As measured, unstrained Fe3Ge (Pm-3m) has an ordered moment of 2.2 μB (for Fe, by magnetisation measurements). At the WC level, Fe3Ge (Pm-3m) (+2% uniaxial strain along [001]) shows a density of states within about 0.2 eV of the Fermi level of 0.773 states/eV per atom, a mean Fermi velocity of 2.325 10⁵ m/s, a spin polarisation near the Fermi level of -61.61 % and a largest spin moment on one atom of 2.151 μB.
According to r²SCAN-L, HfCrIr6 (P4/mmm) has a density of states within about 0.2 eV of the Fermi level of 0.695 states/eV per atom, a spin polarisation near the Fermi level of 28.57 % and a largest spin moment on one atom of 1.655 μB.